First-principles data

DFT (r2SCAN) predicts that Rh_Hf (15-fold site) in hexagonal Hf5Si3 (space group P6_3/mcm) (on 1 of 20 sublattice sites) has a ΔE_sub of 1.19 eV. DFT (r2SCAN) gives the (11-20) surface of pilsenite (Bi4Te3) (space group R-3m) (9.0 Å film) a conduction band minimum below the vacuum level of 4.03 eV. DFT (PBEsol) gives As_Sn in rhombohedral Pb3SnO6 (space group R-3) (on 1 of 4 sublattice sites) (remark: doubtful) a ΔE_sub of 1.37 eV. DFT (r2SCAN) predicts that trigonal TiNb3C2As2 (space group P3m1) has an electronic density of states near the Fermi level (within about 0.4 eV) of 0.297 states/eV per atom. hybrid DFT (HSE06) predicts that tetragonal Zr5C2N3 (space group I4/mmm) (remark: doubtful: it includes the strain energy of another functional's geometry) has an enthalpy of formation of -1.54 eV/atom. DFT (PBEsol) gives monoclinic Pb5Sn2S5Se2 (space group Cm) a computed electronic gap between occupied and empty levels of 0.035 eV. HISS predicts that HfTiTe4 (space group Imma) has an electronic density of states near the Fermi level (within about 0.4 eV) of 0.100 states/eV per atom. r²SCAN+rVV10 gives Zn_Ga (6-fold site) in a sheet of Ga2S3 (gallium(III) sulfide) (on 1 of 16 sublattice sites) a ΔE_sub of 1.34 eV. DFT (LDA) predicts that CaMg2CdTe2Se2 (space group I4/mmm) has an elastic Debye temperature θD of 286.4 K. AM05 gives monoclinic La2Ag2O5 (space group C2/m) an average volume per atom of 15.1 Å³/atom. DD-r²SCANH gives rhombohedral Ca4MgSe5 (space group R-3m) a computed widest DOS gap near the Fermi level EF of 3.527 eV and a computed electronic gap between occupied and empty levels of 3.527 eV. r²SCAN+SOC gives rhombohedral La2BiS(10-10) (space group R-3m) (7.6 Å thick) (remark: doubtful: it includes the strain energy of another functional's geometry) a surface energy per unit area of 0.99 J m-2. PBEsol+SOC predicts that rock-salt thulium monosulfide has a maximum local spin moment of 1.035 μB and a highest atom-resolved orbital moment mL in absolute value of 1.989 μB. Experimentally, it has an ordered moment of 4 μB (powder, for Tm, 1.7 K, neutron diffraction). SevenNet-0 (machine-learned potential) gives monoclinic FeBi2SnO6 (space group P2_1/c) an isotropic shear modulus μ (Hill approximation) of 34.56 GPa, a Hill-averaged Young's modulus of 94.80 GPa, a VRH Poisson's ratio of 0.372, a speed of sound (longitudinal, polycrystalline) of 4.460 km s⁻¹, an isotropic aggregate VS of 2.015 km s⁻¹ and an elastic Debye temperature θD of 284.6 K. DFT (LDA) predicts that Bi_In (site 1 of 2) in rhombohedral In3Te4 (space group R-3m) (on 1 of 12 sublattice sites) has an electronic density of states near the Fermi level (within about 0.4 eV) of 0.292 states/eV per atom. AM05 gives I_Te (next to 3 Mg and 1 Zn) in trigonal MgZn2SeTe2 (space group P3m1) (on 1 of 18 sublattice sites) (remark: doubtful: it includes the strain energy of another functional's geometry) a ΔE_sub of 0.47 eV. DFT (PBEsol) gives tetragonal ScZr4Co5 (space group P4/mmm) an enthalpy of formation of -0.32 eV/atom. DFT (PBEsol) predicts that orthorhombic BaCaCdPAs(100) (space group Cmc2_1) (4.4 Å thick) has a conduction band minimum below the vacuum level of 1.78 eV. BEEF-vdW predicts that monoclinic AgCu4F8 (space group C2/m) has a maximum local spin moment of 0.579 μB. BEEF-vdW gives rhombohedral Mo2Ru4CuAl(11-20) (space group R-3m) (10.6 Å thick) (remark: doubtful: it includes the strain energy of another functional's geometry) a surface energy per unit area of 2.51 J m-2. hybrid DFT (HSE06) predicts that monoclinic BaPdIn(001) (space group C2/m) (5.7 Å thick) (remark: doubtful: it includes the strain energy of another functional's geometry) has a surface energy per unit area of 0.40 J m-2. DFT (PBEsol) gives Al_V in orthorhombic MgVO3 (space group Cmcm) (on 1 of 8 sublattice sites) a total spin magnetic moment of the cell of 6 μB and a maximum local spin moment of 0.677 μB. DFT (PBEsol) gives Hg_In in wurtzite indium phosphide (on 1 of 24 sublattice sites) (remark: doubtful) a ΔE_sub of 1.30 eV. DFT (PBEsol) gives Zn4In2AsPN8 (space group Pm) an isotropic shear modulus μ (Hill approximation) of 79.74 GPa, a Hill-averaged Young's modulus of 206.4 GPa, a highest phonon frequency at q = 0 for the cell used in the calculation of 861.2 cm^-1, an energy of mixing ΔE_mix (reference states: Zn2InPN4 and Zn2InAsN4, both in space group Pmn21) of 4.449 meV per atom, a VRH Poisson's ratio of 0.294 and a speed of sound (longitudinal, polycrystalline) of 6.650 km s⁻¹. DFT (r2SCAN) gives triclinic Cu2C3S3 (space group P-1) an electronic density of states near the Fermi level (within about 0.4 eV) of 0.210 states/eV per atom. vdW-DF3-opt1 predicts that Zr2Ti2C3N (space group R-3m) (remark: doubtful: it includes the strain energy of another functional's geometry) has an enthalpy of formation of -1.19 eV/atom. r²SCAN+D3(BJ)-ATM predicts that a neutral Zn vacancy (next to 4 S) in Mg2Zn4S5Te (space group P3) (36-atom cell, from the pure elements) (remark: doubtful: it includes the strain energy of another functional's geometry) has an E_f of 4.75 eV. DFT (r2SCAN) gives Cl_S in tetragonal Ag3GeS4 (space group I-42m) (on 1 of 16 sublattice sites) a length of lattice vector a of 5.689 angstrom, a c-axis length of 11.24 angstrom, a doped-site bond distance d_avg, averaged over the 4 nearest neighbours of 2.845 angstrom and a relative change in volume per atom of 1.683 %. DFT (r2SCAN) predicts that Ga substituting for Fe (next to 9 Ni and 3 Pd) in Fe3CoPd2Ni6 (space group Pm) (1 in 6) has an electronic density of states near the Fermi level (within about 0.4 eV) of 0.559 states/eV per atom, a spin polarisation of the electronic states near the Fermi level of -48.11 %, a total spin magnetic moment of the cell of 28.48 μB and a maximum local spin moment of 3.284 μB. DFT (r2SCAN) predicts that tetragonal Zr4NiBi2(101) (space group I4/mcm) (4.6 Å thick) has an electronic density of states near the Fermi level (within about 0.2 eV) of 0.833 states/eV per atom. r²SCAN+rVV10 predicts that the (101) surface of Fe4CoSi (space group P4/mmm) (10.6 Å film) has a computed band gap Eg of 0.00 eV. DD-r²SCANH predicts that a neutral Sn vacancy in SnGeSi4N8 (space group I-4) (56-atom cell) has a computed widest DOS gap near the Fermi level EF of 2.804 eV, a computed electronic gap between occupied and empty levels of 2.804 eV, a total spin magnetic moment of the cell of 4 μB and a maximum local spin moment of 0.574 μB.